{"compound": "HfIrGe", "space_group": "P-6m2", "observed": "HfIrGe (Pnma): band gap = 0 eV (a metal, no gap)", "method": "vdW-DF-cx", "calculated VBM–CBM gap [eV]": 0.00}
{"compound": "HfZr2BC", "space_group": "C2/c", "method": "vdW-DF3-opt1", "mean density of states in a window of roughly ±0.4 eV centred on E_F [states/eV per atom]": 0.548, "mixing energy relative to HfZr2C2 and HfZr2B2 in the Immm structure [meV atom⁻¹]": -1.431}
{"compound": "HfMgB4", "space_group": "P6/mmm", "system": "(1,1) superlattice", "method": "MACE-MPA-0 (machine-learned potential)", "compression modulus [GPa]": 156}
{"compound": "ordered Hf0.5Zr0.5Ge", "space_group": "R-3m", "system": "with the lattice vectors of HfTiGe2", "method": "PBEsol", "(ρλ)_ab [10⁻¹⁶ Ω m²]": 37.28, "c-axis resistivity–mean free path product [10⁻¹⁶ Ω m²]": 26.87}
{"compound": "AuGeSeS2", "space_group": "C2/m", "method": "rVV10", "mean interatomic distance between gold and its 4 nearest neighbouring atoms [Å]": 2.551}
{"compound": "WNi3Zn2", "space_group": "P4/mmm", "method": "r2SCAN", "mean density of states in a window of roughly ±0.4 eV centred on E_F [states/eV per atom]": 0.515}
{"compound": "PdAg5", "space_group": "Cmmm", "system": "(100) in-plane biaxial strain of +2.4%, no out-of-plane cell relaxation", "method": "EAM (force field)", "strain energy per atom [meV atom⁻¹]": 12.40, "average of the two in-plane principal stresses (tension taken as positive) [GPa]": 4.652}
{"compound": "Si2SeO3", "space_group": "C2", "method": "PET-MAD-S 1.6 (machine-learned potential)", "compression modulus [GPa]": 31}